When rhombohedral KYTeSe (space group R3m) is calculated with r2SCAN+rVV10, the average volume per atom is 31.6 Å^3/atom.
We ran DFT-r2SCAN on orthorhombic SrZn2InGa (space group Imm2) and found that its average volume per atom is 21.9 Å^3/atom.
We ran DFT-r2SCAN on orthorhombic Ge2ON2 (space group Imm2) and found that its average volume per atom is 13.8 Å^3/atom. Measurements on Ge2ON2 (Cmc21) find a volume of 13.68 Å³/atom (diffraction).
When SrMg2Ga4Al (space group R-3m) is calculated with DFT-r2SCAN, the average volume per atom is 21.4 Å^3/atom.
When tetragonal CaLa2Te2 (space group P4/mbm) is calculated with r2SCAN+rVV10, the average volume per atom is 32.1 Å^3/atom.
We ran DFT-r2SCAN on monoclinic Sc5Fe (space group C2/m) and found that its average volume per atom is 21.8 Å^3/atom.
When tetragonal La2BiSb4 (space group P-4m2) is calculated with r2SCAN+rVV10, the average volume per atom is 32.4 Å^3/atom.
We ran DFT-r2SCAN on monoclinic RbEuTe2O8 (space group C2/c) and found that its average volume per atom is 13.7 Å^3/atom.